First-principles data

1. GaAl2P2As (010) (#44), d_slab = 11.8 Å: PBEsol E_vac − E_VBM 5.33 eV
2. Pb3CdS4 (R-3m), (11-20) surface, 8.2 Å film: HSE06 E_vac − E_VBM 5.27 eV
3. gamma-InSe, 2D slab, 3 layers thick: PBE+D3(BJ) E_vac − E_VBM 5.47 eV
4. MoSTe, 2D slab: HSE06@PBE (remark: doubtful) E_vac − E_VBM 4.59 eV
5. Ga2AlSbAs2 (100) (#44), d_slab = 8.3 Å: PBE E_vac − E_VBM 4.64 eV
6. Zn6P3ICl2, sheet: PBEsol (remark: doubtful) E_vac − E_VBM 3.92 eV
7. LiInO2 (R-3m), (11-20) surface, 7.9 Å film: LDA E_vac − E_VBM 5.68 eV
8. wurtzite SiC (10-10), 5.4 Å thick hydrogen-passivated film: PBE E_vac − E_VBM 5.06 eV
9. cubic AlSb (110), d_slab = 8.7 Å: PBE E_vac − E_VBM 4.85 eV [experiment: ionisation energy = 5.15 eV (single crystal, (110) face, photoelectric threshold)]
10. Na2Se3 (110) (#36), d_slab = 5.8 Å: PBEsol E_vac − E_VBM 4.60 eV
11. ordered Sn0.5Ge0.5 (110) (#216), 10.8 Å thick hydrogen-passivated film: PBEsol E_vac − E_VBM 4.40 eV
12. 3R-MoSSe, 2D slab, 3 layers thick: HSEsol (remark: doubtful) E_vac − E_VBM 6.20 eV
13. SnSi2Ge3 (11-20) (#156), 4.1 Å thick hydrogen-passivated film: PBEsol E_vac − E_VBM 4.72 eV
14. GeS (11-20) (#160), d_slab = 7.5 Å: HSEsol E_vac − E_VBM 5.23 eV [experiment: GeS (orthorhombic (GeS-type, Pnma)): ionisation energy = 5.7 eV (photoemission)]
15. ordered Ba0.5Sr0.5O (11-20) (#166), d_slab = 7.6 Å: r²SCAN E_vac − E_VBM 3.01 eV
16. cotunnite-type CaH2 (Pnma), (010) surface, 5.3 Å film: SCAN E_vac − E_VBM 4.53 eV
17. δ-GaSe, 2D slab, 1 layer thick: HSE06@PBE E_vac − E_VBM 6.31 eV [experiment: GaSe (phase not stated): ionisation energy = 5.4 eV]
18. 3R-MoTe2, 2D slab, 1 layer thick: rev-vdW-DF2 E_vac − E_VBM 5.10 eV [experiment: MoTe2 (P63/mmc): ionisation energy = 4.9 eV ((0001) face, photoemission)]
19. romarchite (SnO), 2D slab, 3 layers thick: LDA E_vac − E_VBM 4.31 eV [experiment: SnO (P4/nmm): ionisation energy = 4.65 eV (film, p-type, measured in air, photoelectron spectroscopy in air)]
20. InGaTe2, sheet: PBE+D4 (remark: doubtful) E_vac − E_VBM 5.25 eV
21. HfZrTiSe6 (#146), 2D slab, 1 layer thick: PBE+D3(BJ) E_vac − E_VBM 5.26 eV
22. wurtzite CdSe (10-10), d_slab = 7.6 Å: r²SCAN E_vac − E_VBM 5.98 eV [experiment: CdSe (P63mc): ionisation energy = 6.62 eV (photoemission)]
23. ordered Bi2Se2.5Te0.5 (#12), 2D slab, 2 layers thick: HSE06@PBE E_vac − E_VBM 5.74 eV
24. monoclinic HfO2 (P21/c), (001) surface, 7.8 Å film: HSEsol (remark: doubtful: the cells may differ in a second way, such as a distortion that only some of them made, so their differences needn't come from the stated change) E_vac − E_VBM 8.38 eV
25. TiSiO4 (P21), (001) surface, 4.8 Å film: PBE E_vac − E_VBM 6.26 eV
26. baddeleyite (ZrO2), (001) face, d_slab = 7.8 Å: HSE06@PBE E_vac − E_VBM 8.37 eV
27. Ga3As2Sb (11-20) (#156), d_slab = 8.3 Å: LAK E_vac − E_VBM 5.01 eV
28. ordered GeS0.5Se0.5 (#26), 2D slab, 2 layers thick: optB86b-vdW E_vac − E_VBM 4.85 eV [experiment: GeS0.5Se0.5 (alloy, Pnma): ionisation energy = 5.6 eV (XPS)]
29. zinc-blende AlP (F-43m), (110) surface, 7.7 Å film: revPBE+D3(BJ) E_vac − E_VBM 5.82 eV
30. orthorhombic tridymite (SiO2) (#20), (110) face, d_slab = 13.1 Å: HSEsol E_vac − E_VBM 7.66 eV [experiment: SiO2 (amorphous): ionisation energy = 9.4 eV]
31. ordered Sb2S1.5Te1.5, 2D slab: PBE E_vac − E_VBM 5.28 eV
32. Ga2TeSe (P63mc), sheet, 1 layer: HSE06@PBE (remark: doubtful) E_vac − E_VBM 5.48 eV